We ran PBEsol on monoclinic Al1 B1 N4 Sc2 (space group Pm) and found that its density ρ is 3.883 g/cm^3, its average nearest-neighbor distance is 1.802 Å, its unit-cell edge length a is 3.395 Å, its b is 3.128 Å, its c-axis lattice parameter is 7.398 Å and its lattice angle β of the conventional cell is 90.08 °.
When tetragonal In1 O2 P1 Zn2 (space group I4/mmm) is calculated with PBEsol, the density ρ is 5.826 g/cm^3, the average nearest-neighbor distance is 2.192 Å, the unit-cell edge length a is 3.834 Å, the c-axis lattice parameter is 11.96 Å and the average distance from the Zn site to its 4 nearest neighbors is 2.025 Å.
We ran r2SCAN on hexagonal In1 Sc2 (space group P6_3/mmc) and found that its density ρ is 4.905 g/cm^3, its average nearest-neighbor distance is 2.990 Å, its unit-cell edge length a is 5.044 Å, its c-axis lattice parameter is 6.292 Å and its average distance from the In site to its 11 nearest neighbors is 3.172 Å. In experiments on it, a = 5.05, c = 6.3 Å (powder).
We ran PBE on trigonal As1 Nb1 O6 Pb1 (space group P312) and found that its density ρ is 6.138 g/cm^3, its average nearest-neighbor distance is 1.970 Å, its unit-cell edge length a is 5.212 Å, its c-axis lattice parameter is 5.416 Å and its average distance from the Nb site to its 6 nearest neighbors is 2.003 Å.